Calculated properties

SiSn (P-3m1) by rSCAN → density of electronic states g(E) within roughly 0.2 eV on either side of the Fermi level 0.216 states/eV per atom
VGe<sub>2</sub>Sb (R3m) by PBEsol → density of electronic states g(E) within roughly 0.2 eV on either side of the Fermi level 0.794 states/eV per atom, average electron speed at the Fermi level 2.459 10⁵ m/s
GdGa (Cmcm), +1% biaxial strain in the (001) plane by PBEsol → density of electronic states g(E) within roughly 0.2 eV on either side of the Fermi level 0.828 states/eV per atom, average electron speed at the Fermi level 2.889 10⁵ m/s, spin polarization near the Fermi level -3.34 %, highest spin moment of any atom 6.919 Bohr magnetons, total energy per atom referenced to zero strain 1.412 meV atom⁻¹, average in-plane stress (tensile positive) 1.067 GPa [experiment: unstrained GdGa (Cmcm): ordered moment = 6.7 μB (for Gd, 3.6 K, neutron powder diffraction)]
L12 Fe3Ga (Pm-3m), -1.5% biaxial strain in the (001) plane by PBE → density of electronic states g(E) within roughly 0.2 eV on either side of the Fermi level 0.505 states/eV per atom, average electron speed at the Fermi level 2.744 10⁵ m/s, spin polarization near the Fermi level -14.83 %, highest spin moment of any atom 2.352 Bohr magnetons [experiment: unstrained Fe3Ga (Fm-3m): ordered moment = 2.18 μB (for Fe, 298 K, site D)]
Al<sub>5</sub>NiTi<sub>2</sub> (P2), at p = 16 GPa by PBEsol → density of electronic states g(E) within roughly 0.2 eV on either side of the Fermi level 0.555 states/eV per atom
SnMn<sub>2</sub>FeO<sub>6</sub> (R3) by BLYP (remark: not the ground state) → density of electronic states g(E) within roughly 0.2 eV on either side of the Fermi level 0.723 states/eV per atom, spin polarization near the Fermi level -65.47 %, highest spin moment of any atom 4.409 Bohr magnetons
CsCl-type RuSi (Pm-3m) by PBE (remark: doubtful) → density of electronic states g(E) within roughly 0.2 eV on either side of the Fermi level 0.141 states/eV per atom
Al<sub>6</sub>NbTa<sub>2</sub> (C222) by revPBE → density of electronic states g(E) within roughly 0.2 eV on either side of the Fermi level 0.712 states/eV per atom
TiGe (P6<sub>3</sub>/mmc) by r²SCAN → density of electronic states g(E) within roughly 0.2 eV on either side of the Fermi level 0.255 states/eV per atom, average electron speed at the Fermi level 3.496 10⁵ m/s, G<sub>H</sub> 20.17 GPa, isotropic Young's modulus in the Voigt–Reuss–Hill (VRH) scheme 56.25 GPa, Hill-averaged Poisson ratio 0.394
ReMoS<sub>3</sub>Se (P3m1), uniaxially strained by +3% along [1-100], zero transverse strain by PBE+D3(BJ) → density of electronic states g(E) within roughly 0.2 eV on either side of the Fermi level 0.495 states/eV per atom, total energy per atom referenced to zero strain 8.266 meV atom⁻¹, uniaxial stress σ (positive in tension) 4.721 GPa
TaWTe4 (P-6m2), -2% biaxial strain in the (0001) plane by rev-vdW-DF2 → density of electronic states g(E) within roughly 0.2 eV on either side of the Fermi level 0.641 states/eV per atom, average in-plane stress (tensile positive) -3.072 GPa
CrTiN (P3m1) by r²SCAN (remark: doubtful: the average over energy may be far from the value at the Fermi level itself, and can even change the other way) → density of electronic states g(E) within roughly 0.2 eV on either side of the Fermi level 0.432 states/eV per atom
InIrP (F-43m), same cell size and shape as IrInAs by TPSS → density of electronic states g(E) within roughly 0.2 eV on either side of the Fermi level 0.559 states/eV per atom, average electron speed at the Fermi level 5.486 10⁵ m/s
ZrSi<sub>3</sub>C<sub>2</sub>Ge<sub>2</sub> (P3m1) by LDA (remark: doubtful) → density of electronic states g(E) within roughly 0.2 eV on either side of the Fermi level 0.132 states/eV per atom
NbSSe, two-dimensional (2D) nanosheet by LDA → density of electronic states g(E) within roughly 0.2 eV on either side of the Fermi level 0.888 states/eV per atom
Ru<sub>3</sub>Mo<sub>3</sub>P<sub>2</sub> (Pm), at p = 4 GPa by r²SCAN → density of electronic states g(E) within roughly 0.2 eV on either side of the Fermi level 0.677 states/eV per atom
Sr (Im-3m), +1.6% biaxial strain in the (001) plane, other dimensions held by r²SCAN → density of electronic states g(E) within roughly 0.2 eV on either side of the Fermi level 1.290 states/eV per atom
Cu<sub>4</sub>S<sub>3</sub>Se (P3m1) by LDA → density of electronic states g(E) within roughly 0.2 eV on either side of the Fermi level 0.731 states/eV per atom
PtCo (Pm-3m) by PBEsol → density of electronic states g(E) within roughly 0.2 eV on either side of the Fermi level 1.706 states/eV per atom, average electron speed at the Fermi level 2.393 10⁵ m/s, spin polarization near the Fermi level -82.19 %, highest spin moment of any atom 1.897 Bohr magnetons [experiment: PtCo (P4/mmm): ordered moment = 1.7 μB (for Co, on a powder)]
WVS2Te2, sheet by r²SCAN → density of electronic states g(E) within roughly 0.2 eV on either side of the Fermi level 0.346 states/eV per atom, spin polarization near the Fermi level -41.18 %, highest spin moment of any atom 0.763 Bohr magnetons
HfTiGe2 (Pmma) by WC → density of electronic states g(E) within roughly 0.2 eV on either side of the Fermi level 0.478 states/eV per atom
NiAs-type MoN, +1.5% (0001) biaxial strain by PBE → density of electronic states g(E) within roughly 0.2 eV on either side of the Fermi level 0.492 states/eV per atom, average electron speed at the Fermi level 6.677 10⁵ m/s, total energy per atom referenced to zero strain 8.628 meV atom⁻¹, average in-plane stress (tensile positive) 9.222 GPa
SbB<sub>3</sub>N<sub>4</sub> (Pm), same cell size and shape as AlB<sub>3</sub>N<sub>4</sub> by rev-vdW-DF2 → density of electronic states g(E) within roughly 0.2 eV on either side of the Fermi level 0.091 states/eV per atom
TiSi (Fm-3m) by r²SCAN → density of electronic states g(E) within roughly 0.2 eV on either side of the Fermi level 0.245 states/eV per atom, average electron speed at the Fermi level 3.701 10⁵ m/s, E − E(Pnma) 332.7 meV atom⁻¹
MoHfS<sub>4</sub> (Pm), +1% (001) biaxial strain by PBE+D3(BJ) → density of electronic states g(E) within roughly 0.2 eV on either side of the Fermi level 0.560 states/eV per atom, total energy per atom referenced to zero strain 2.381 meV atom⁻¹, average in-plane stress (tensile positive) 2.135 GPa
NiRuGeSi (P4mm) by PBE → density of electronic states g(E) within roughly 0.2 eV on either side of the Fermi level 0.343 states/eV per atom, unscreened plasma energy averaged over polarisation directions 4.837 eV, bare in-plane plasma frequency ω<sub>p</sub>,ab 5.167 eV, ω<sub>p</sub> ∥ c 4.096 eV, bulk resistivity × MFP, directional mean 12.74 10⁻¹⁶ Ω m², ρλ perpendicular to the c-axis 11.35 10⁻¹⁶ Ω m²
InNbS<sub>2</sub> (P-6m2) by LDA → density of electronic states g(E) within roughly 0.2 eV on either side of the Fermi level 0.311 states/eV per atom
Pb<sub>2</sub>GeSn (P3m1), at p = 2 GPa by LDA → density of electronic states g(E) within roughly 0.2 eV on either side of the Fermi level 0.354 states/eV per atom
Ag<sub>3</sub>Ni<sub>3</sub>Mo<sub>2</sub> (Pm), +1.5% shear deformation between [010] and [100] by PBE → density of electronic states g(E) within roughly 0.2 eV on either side of the Fermi level 0.934 states/eV per atom, total energy per atom referenced to zero strain 0.524 meV atom⁻¹, τ<sub>shear</sub> 0.752 GPa
Cu<sub>3</sub>AgNi<sub>2</sub> (Pm), +2.4% (001) biaxial strain by LDA → density of electronic states g(E) within roughly 0.2 eV on either side of the Fermi level 0.612 states/eV per atom, total energy per atom referenced to zero strain 12.75 meV atom⁻¹, average in-plane stress (tensile positive) 7.184 GPa
GaIn<sub>2</sub>NAs<sub>2</sub> (P3m1) by PBEsol → density of electronic states g(E) within roughly 0.2 eV on either side of the Fermi level 0.123 states/eV per atom
Nb<sub>2</sub>Hf<sub>3</sub>C<sub>5</sub> (I4/mmm) by PBE → density of electronic states g(E) within roughly 0.2 eV on either side of the Fermi level 0.277 states/eV per atom